First-principles data

We ran DD-RSH-CAM on RbB₂NbO₆ [#31] and found that its calculated largest spacing between adjacent energy levels near the Fermi level is 6.637 eV and its calculated HOMO-LUMO gap is 6.637 eV.
We ran HSE06 hybrid DFT on a Si substitutional on O (Si(O)) (site 1 of 2) in Rh2O3(II)-type iron sesquioxide (sublattice concentration 1/24) and found that its calculated largest spacing between adjacent energy levels near the Fermi level is 0.438 eV, its calculated HOMO-LUMO gap is 0.438 eV, its net spin magnetisation per cell is 70 μ_B and its largest on-site spin moment is 4.095 μ_B. In the lab, undoped Fe2O3 (hematite (alpha), R-3c) shows a band gap of 2.03 eV (powder, UV-vis diffuse reflectance).
When a Ge substitutional on vanadium (Ge(V)) (5-fold site) in lithium trivanadate [#11] (sublattice concentration 1/12) is calculated with sX-LDA, the calculated largest spacing between adjacent energy levels near the Fermi level is 3.015 eV, the calculated HOMO-LUMO gap is 3.015 eV, the net spin magnetisation per cell is 1 μ_B and the largest on-site spin moment is 0.852 μ_B.
We ran BEEF-vdW on a Mg substitutional on Li (Mg(Li)) (site 3 of 4) in Li₄CuCl₅ (lithium copper chloride) [#160] (sublattice concentration 1/16) (remark: doubtful: the moment doesn't fit the electron count, so bands are partly filled on this k-mesh) and found that its calculated largest spacing between adjacent energy levels near the Fermi level is 1.507 eV and its calculated HOMO-LUMO gap is 0.000 eV.
When a Ta substitutional on Cr (Ta(Cr)) in KLiCrO₄ (potassium lithium chromium oxide) [#82] (sublattice concentration 1/4) is calculated with r²SCAN+rVV10 (remark: doubtful: the cell's symmetry or starting geometry may have kept it from a lower structure), the calculated largest spacing between adjacent energy levels near the Fermi level is 3.126 eV and the calculated HOMO-LUMO gap is 0.000 eV.
When a F substitutional on Cl (F(Cl)) in KLiPdCl₆ (potassium lithium palladium chloride) [#149] (sublattice concentration 1/36) is calculated with r²SCAN+rVV10, the calculated largest spacing between adjacent energy levels near the Fermi level is 1.592 eV and the calculated HOMO-LUMO gap is 1.592 eV.
When hexagonal gallium monotelluride is calculated with r²SCAN+rVV10+SOC, the calculated largest spacing between adjacent energy levels near the Fermi level is 0.410 eV and the calculated HOMO-LUMO gap is 0.410 eV. Measurements on GaTe (P63/mmc) find a smallest direct gap of 1.45 eV (film, optical transmission).
We ran r2SCAN meta-GGA on a C substitutional on P (C(P)) (site 2 of 2) in AlGa₅P₂As₄ [#156] (sublattice concentration 1/8) and found that its calculated largest spacing between adjacent energy levels near the Fermi level is 1.033 eV and its calculated HOMO-LUMO gap is 0.000 eV.
When KThCuS₃ (potassium thorium copper sulfide) [#63] is calculated with DSH, the calculated largest spacing between adjacent energy levels near the Fermi level is 3.798 eV and the calculated HOMO-LUMO gap is 3.798 eV. In the lab, KThCuS3 (Cmcm) shows a band gap of 2.95 eV (optical measurement).
We ran HSE06 hybrid DFT on Al₅In₂As₄Sb₃ [#8] and found that its calculated largest spacing between adjacent energy levels near the Fermi level is 0.304 eV and its calculated HOMO-LUMO gap is 0.304 eV.
We ran DD-RSH-CAM on a neutral Pb-site vacancy (V(Pb)) in lead hafnium oxide [#46] (30-atom supercell) (remark: doubtful) and found that its calculated largest spacing between adjacent energy levels near the Fermi level is 2.729 eV. In the lab, undoped PbHfO3 (perovskite, Pbam) shows a band gap of 3.4 eV (optical measurement).
We ran DD-RSH-CAM on a Cl substitutional on N (Cl(N)) (site 3 of 3) in Y₂C₃N₆ [#12] (2.78% Cl doping) and found that its calculated largest spacing between adjacent energy levels near the Fermi level is 4.516 eV and its calculated HOMO-LUMO gap is 4.516 eV.
When a Si substitutional on C (Si(C)) in BaNCOI [#62] (sublattice concentration 1/8) is calculated with HSE06 hybrid DFT, the calculated largest spacing between adjacent energy levels near the Fermi level is 3.767 eV and the calculated HOMO-LUMO gap is 3.767 eV.
We ran HSE06 hybrid DFT on a Ru substitutional on Y (Ru(Y)) in fergusonite yttrium orthoniobate [#15] (sublattice concentration 1/4) and found that its calculated largest spacing between adjacent energy levels near the Fermi level is 2.623 eV, its calculated HOMO-LUMO gap is 2.623 eV, its net spin magnetisation per cell is 5 μ_B and its largest on-site spin moment is 3.716 μ_B. Measurements on undoped YNbO4 (C2/c) find a band gap of 4.1 eV (powder, absorption edge and luminescence excitation).
When CsB₃H₃ [#225] is calculated with r2SCAN meta-GGA, the calculated largest spacing between adjacent energy levels near the Fermi level is 4.560 eV and the calculated HOMO-LUMO gap is 4.560 eV.
We ran HSE06 hybrid DFT on HgCd₃S₂Te₂ [#38] and found that its calculated largest spacing between adjacent energy levels near the Fermi level is 0.900 eV and its calculated HOMO-LUMO gap is 0.900 eV.